First-principles data

MACE-MPA-0 (machine-learned potential) predicts that NbSi4Ti in #12 has a polycrystalline shear modulus in the Voigt-Reuss-Hill approximation of 91.62 GPa, a Young's modulus E in the Hill approximation of 231.1 GPa, a VRH Poisson's ratio of 0.261, a longitudinal sound velocity vl (polycrystalline) of 7.690 km s⁻¹, a transverse sound velocity vt of the polycrystalline aggregate of 4.374 km s⁻¹ and a Debye temperature from elastic wave velocities of 591.9 K.
SevenNet-0 (machine-learned potential) predicts that Ca2AuO2Cl in R-3m has a polycrystalline shear modulus in the Voigt-Reuss-Hill approximation of 22.06 GPa, a Young's modulus E in the Hill approximation of 59.39 GPa, a second-order elastic constant C11 of 96.92 GPa, a second-order elastic constant C12 of 47.77 GPa, a second-order elastic constant C13 of 42.02 GPa and a second-order elastic constant C33 of 124.2 GPa.
SOGGA predicts that SbSeTe in #2 (remark: doubtful: the k-mesh, or the interpolation on it, may be too coarse) has a polycrystalline shear modulus in the Voigt-Reuss-Hill approximation of 12.99 GPa and a Young's modulus E in the Hill approximation of 34.38 GPa.
MACE-MPA-0 (machine-learned potential) gives Ti3PdPt2In3 in P-6 a polycrystalline shear modulus in the Voigt-Reuss-Hill approximation of 36.66 GPa, a Young's modulus E in the Hill approximation of 100.3 GPa, a frequency of the highest optical mode at Γ in the computed cell of 209.2 cm-1, a VRH Poisson's ratio of 0.368, a longitudinal sound velocity vl (polycrystalline) of 4.169 km s⁻¹ and a transverse sound velocity vt of the polycrystalline aggregate of 1.905 km s⁻¹.
r²SCAN predicts that AuGeY in #36 has a polycrystalline shear modulus in the Voigt-Reuss-Hill approximation of 49.15 GPa, a Young's modulus E in the Hill approximation of 126.8 GPa, a VRH Poisson's ratio of 0.289, a longitudinal sound velocity vl (polycrystalline) of 4.182 km s⁻¹, a transverse sound velocity vt of the polycrystalline aggregate of 2.277 km s⁻¹ and a Debye temperature from elastic wave velocities of 274.4 K. When AuGeY (P63mc) is measured, the Debye temperature is 289 K (calorimetric, T^3 term of the low-temperature specific heat).
PET-OMat-S (machine-learned potential) predicts that Al3As5Ga2InP in #8 has a polycrystalline shear modulus in the Voigt-Reuss-Hill approximation of 37.44 GPa, a Young's modulus E in the Hill approximation of 93.71 GPa, a frequency of the highest optical mode at Γ in the computed cell of 397.5 cm-1, an enthalpy of mixing ΔH_mix from the Cm end members InAl5PAs5 and InGa5PAs5 of 1.196 meV per atom, a VRH Poisson's ratio of 0.251 and a theoretical Vickers hardness (Hv, empirical model) of 5.654 GPa.
PET-OMAD-S (machine-learned potential) predicts that CaIrPtSi2 in #129 has a polycrystalline shear modulus in the Voigt-Reuss-Hill approximation of 57.59 GPa, a Young's modulus E in the Hill approximation of 152.7 GPa, a second-order elastic constant C11 of 219.2 GPa, a second-order elastic constant C12 of 107.6 GPa, a second-order elastic constant C13 of 111.9 GPa and a second-order elastic constant C33 of 212.7 GPa.
MACE-MPA-0 (machine-learned potential) gives LaPdSi in #198 a polycrystalline shear modulus in the Voigt-Reuss-Hill approximation of 17.85 GPa, a Young's modulus E in the Hill approximation of 50.24 GPa, a second-order elastic constant C11 of 105.2 GPa, a second-order elastic constant C12 of 82.71 GPa, a second-order elastic constant C44 of 24.30 GPa and a VRH Poisson's ratio of 0.407.
PET-OMAD-S (machine-learned potential) gives BH3Na in #2 a polycrystalline shear modulus in the Voigt-Reuss-Hill approximation of 9.63 GPa, a Young's modulus E in the Hill approximation of 25.44 GPa, a VRH Poisson's ratio of 0.320, a longitudinal sound velocity vl (polycrystalline) of 5.284 km s⁻¹, a transverse sound velocity vt of the polycrystalline aggregate of 2.717 km s⁻¹ and a Debye temperature from elastic wave velocities of 429.7 K.
GFN1-xTB (tight binding) predicts that C5Si4Ti in #8 has a polycrystalline shear modulus in the Voigt-Reuss-Hill approximation of 98.15 GPa, a Young's modulus E in the Hill approximation of 250.4 GPa and a VRH Poisson's ratio of 0.276.
PET-MAD-S 1.6 (machine-learned potential) gives BaIrP in Cmce a polycrystalline shear modulus in the Voigt-Reuss-Hill approximation of 37.50 GPa, a Young's modulus E in the Hill approximation of 99.08 GPa, a VRH Poisson's ratio of 0.321, a longitudinal sound velocity vl (polycrystalline) of 4.195 km s⁻¹, a transverse sound velocity vt of the polycrystalline aggregate of 2.154 km s⁻¹ and a Debye temperature from elastic wave velocities of 246.7 K.
MACE-MPA-0 (machine-learned potential) predicts that Al2HfO9Sr3 in #164 has a polycrystalline shear modulus in the Voigt-Reuss-Hill approximation of 69.03 GPa, a Young's modulus E in the Hill approximation of 180.1 GPa, a second-order elastic constant C11 of 246.0 GPa, a second-order elastic constant C12 of 107.9 GPa, a second-order elastic constant C13 of 109.6 GPa and a second-order elastic constant C33 of 234.9 GPa.
PET-OMat-S (machine-learned potential) gives AlGaIn2S4 in #5 a polycrystalline shear modulus in the Voigt-Reuss-Hill approximation of 7.08 GPa, a Young's modulus E in the Hill approximation of 18.32 GPa, a frequency of the highest optical mode at Γ in the computed cell of 445.4 cm-1, an enthalpy of mixing ΔH_mix from the P-1 end members InAlS2 and InGaS2 of 1.363 meV per atom, a VRH Poisson's ratio of 0.293 and a longitudinal sound velocity vl (polycrystalline) of 2.598 km s⁻¹.
PET-OMat-S (machine-learned potential) predicts that C2Ga2TaV3 in #156 has a polycrystalline shear modulus in the Voigt-Reuss-Hill approximation of 115.6 GPa, a Young's modulus E in the Hill approximation of 282.3 GPa, a second-order elastic constant C11 of 302.7 GPa, a second-order elastic constant C12 of 85.85 GPa, a second-order elastic constant C13 of 112.1 GPa and a second-order elastic constant C33 of 292.4 GPa.
MACE-MPA-0 (machine-learned potential) gives Hf2ZrTiO2 in C2/m a polycrystalline shear modulus in the Voigt-Reuss-Hill approximation of 70.47 GPa, a Young's modulus E in the Hill approximation of 186.3 GPa, a frequency of the highest optical mode at Γ in the computed cell of 401.5 cm-1, an enthalpy of mixing ΔH_mix from the P2/m end members HfTiO and HfZrO of 31.68 meV per atom, a VRH Poisson's ratio of 0.322 and a longitudinal sound velocity vl (polycrystalline) of 5.231 km s⁻¹.
MACE-MPA-0 (machine-learned potential) predicts that H2INa3 in #71 has a polycrystalline shear modulus in the Voigt-Reuss-Hill approximation of 10.37 GPa, a Young's modulus E in the Hill approximation of 24.96 GPa, a VRH Poisson's ratio of 0.203, a longitudinal sound velocity vl (polycrystalline) of 3.232 km s⁻¹, a transverse sound velocity vt of the polycrystalline aggregate of 1.973 km s⁻¹ and a Debye temperature from elastic wave velocities of 236.8 K.
PET-OMat-S (machine-learned potential) gives Cu3GaMg2 in #194 a polycrystalline shear modulus in the Voigt-Reuss-Hill approximation of 50.42 GPa, a Young's modulus E in the Hill approximation of 127.3 GPa, a second-order elastic constant C11 of 164.2 GPa, a second-order elastic constant C12 of 52.76 GPa, a second-order elastic constant C13 of 51.24 GPa and a second-order elastic constant C33 of 166.2 GPa.
PET-MAD-S 1.6 (machine-learned potential) predicts that GaN (gallium(III) nitride) has a polycrystalline shear modulus in the Voigt-Reuss-Hill approximation of 109.3 GPa, a Young's modulus E in the Hill approximation of 274.9 GPa, a second-order elastic constant C11 of 347.4 GPa, a second-order elastic constant C12 of 126.2 GPa, a second-order elastic constant C13 of 92.08 GPa and a second-order elastic constant C33 of 381.6 GPa. In the lab, it shows a shear modulus of 118 GPa, a Young's modulus of 295 GPa (nanoindentation), a C11 of 390 GPa (wurtzite, single crystal, bulk), a C12 of 145 GPa (single crystal, 300 K), a C13 of 106 GPa (wurtzite) and a C33 of 398 GPa (single crystal, 300 K).
PET-MAD-S 1.6 (machine-learned potential) predicts that BCMo2Ta in #26 has a polycrystalline shear modulus in the Voigt-Reuss-Hill approximation of 126.6 GPa, a Young's modulus E in the Hill approximation of 330.4 GPa, a frequency of the highest optical mode at Γ in the computed cell of 637.6 cm-1, a VRH Poisson's ratio of 0.305, a longitudinal sound velocity vl (polycrystalline) of 6.294 km s⁻¹ and a transverse sound velocity vt of the polycrystalline aggregate of 3.334 km s⁻¹.
SevenNet-0 (machine-learned potential) gives CsKSSe in P3m1 a polycrystalline shear modulus in the Voigt-Reuss-Hill approximation of 6.56 GPa, a Young's modulus E in the Hill approximation of 17.04 GPa, a second-order elastic constant C11 of 24.68 GPa, a second-order elastic constant C12 of 13.97 GPa, a second-order elastic constant C13 of 8.67 GPa and a second-order elastic constant C33 of 18.51 GPa.
SevenNet-0 (machine-learned potential) predicts that Ca3Ga2InZn9 in #42 has a polycrystalline shear modulus in the Voigt-Reuss-Hill approximation of 9.72 GPa, a Young's modulus E in the Hill approximation of 27.43 GPa, a frequency of the highest optical mode at Γ in the computed cell of 209.2 cm-1, an enthalpy of mixing ΔH_mix from the I4mm end members CaZn3Ga and CaZn3In of 0.263 meV per atom, a VRH Poisson's ratio of 0.410 and a longitudinal sound velocity vl (polycrystalline) of 3.463 km s⁻¹.
PET-MAD-S 1.6 (machine-learned potential) gives BaPbSnTe3 in #12 a polycrystalline shear modulus in the Voigt-Reuss-Hill approximation of 20.07 GPa, a Young's modulus E in the Hill approximation of 50.80 GPa, a frequency of the highest optical mode at Γ in the computed cell of 122.6 cm-1, an enthalpy of mixing ΔH_mix from the P-3m1 end members BaPb2Te3 and BaSn2Te3 of 2.137 meV per atom, a VRH Poisson's ratio of 0.266 and a longitudinal sound velocity vl (polycrystalline) of 3.150 km s⁻¹.
PET-OMAD-S (machine-learned potential) gives NbRuCu4 in F-43m a polycrystalline shear modulus in the Voigt-Reuss-Hill approximation of 65.90 GPa, a Young's modulus E in the Hill approximation of 178.1 GPa, a second-order elastic constant C11 of 315.4 GPa, a second-order elastic constant C12 of 141.3 GPa, a second-order elastic constant C44 of 54.64 GPa and a VRH Poisson's ratio of 0.351.
PET-OMat-S (machine-learned potential) predicts that Mg4SnTeSe4 in Cm has a polycrystalline shear modulus in the Voigt-Reuss-Hill approximation of 7.74 GPa, a Young's modulus E in the Hill approximation of 21.41 GPa, a frequency of the highest optical mode at Γ in the computed cell of 290.8 cm-1, a VRH Poisson's ratio of 0.383, a longitudinal sound velocity vl (polycrystalline) of 3.360 km s⁻¹ and a transverse sound velocity vt of the polycrystalline aggregate of 1.462 km s⁻¹.